Simulation summary

1. huntite-type NdGa3(BO3)4: HSE ΔHf -2.5 eV per atom
2. ScMn2Ga5 (space group I4/mmm): r²SCAN ΔHf -0.4 eV per atom
3. Zr4CN3 (space group R-3m, No. 166): r²SCAN ΔHf -1.7 eV per atom
4. ordered Mg0.25Zn0.75Se (space group I-42m, No. 121): HSE ΔHf -1.0 eV per atom
5. MgCdGe2P4 (space group I-4, No. 82): HSEsol ΔHf -0.3 eV per atom
6. Sc2MoO6 (space group P42/mnm): PBE0 ΔHf -2.9 eV per atom
7. K2Ni3F8 (space group C2/m, No. 12): r2SCAN+U ΔHf -2.5 eV per atom
8. Ca3PdSi3 (space group Cmcm, No. 63): r²SCAN ΔHf -0.7 eV per atom
9. TiAs (space group P6_3/mmc, No. 194): r²SCAN ΔHf -1.1 eV per atom
10. γ-GaSe: r2SCAN+D4 ΔHf -0.7 eV per atom [measured: GaSe (phase not stated): formation enthalpy = -146.4 kJ/mol (298 K)]
11. Hf2Se (space group P6_3/mmc, No. 194): r²SCAN ΔHf -0.9 eV per atom
12. Ag3CuS2 (space group I4_1/a, No. 88): r²SCAN ΔHf -0.1 eV per atom
13. hafnon (HfSiO4): r²SCAN ΔHf -3.5 eV per atom [measured: formation enthalpy = -2050 kJ/mol (powder, 298 K, drop solution calorimetry)]
14. CuGa3P2Se2 (space group Fmm2, No. 42): r2SCAN+rVV10 ΔHf -0.5 eV per atom
15. GeVO4 (space group Cmmm, No. 65): r2SCAN+U ΔHf -2.2 eV per atom
16. Al4SnO7 (space group Pmn2_1, No. 31): r²SCAN ΔHf -2.9 eV per atom
17. spinel CdAl2Se4: r²SCAN ΔHf -0.9 eV per atom
18. Ba2SrIr (space group Immm, No. 71): r2SCAN+rVV10 ΔHf -0.2 eV per atom
19. Y4P3S (space group I4/mmm, No. 139): r2SCAN+rVV10 ΔHf -2.1 eV per atom
20. ZrAuIn (space group F-43m, No. 216): r²SCAN ΔHf -0.6 eV per atom
21. Sb4O5Cl2 (space group P21/c): rev-vdW-DF2 ΔHf -1.3 eV per atom [measured: formation enthalpy = -350 kcal/mol]
22. La2ZnNiO6 (space group P2_1/c, No. 14): r2SCAN+U ΔHf -2.6 eV per atom
23. MgGeTeO6 (space group P-31c, No. 163): r²SCAN ΔHf -1.8 eV per atom
24. MgHg2CdSe4 (space group I-42m, No. 121): HSE ΔHf -0.7 eV per atom
25. YRh2Si (space group Fm-3m): r²SCAN ΔHf -0.7 eV per atom
26. Ca2YNbO6 (space group P2_1/c, No. 14): r²SCAN ΔHf -3.4 eV per atom
27. ScV2O6 (space group Cm, No. 8): r2SCAN+U ΔHf -2.8 eV per atom
28. Mn3Rh13 (space group Amm2, No. 38): r²SCAN ΔHf -0.2 eV per atom
29. La2FeAlO6 (space group P2_1/c, No. 14): r2SCAN+U ΔHf -3.3 eV per atom
30. AsTeSe3 (space group P2_1/m, No. 11): r2SCAN+rVV10 ΔHf 0.0 eV per atom
31. Co4InAs3 (space group Imm2): r2SCAN+rVV10 ΔHf -0.2 eV per atom
32. V6C2N (space group P-31m, No. 162): r²SCAN ΔHf -0.8 eV per atom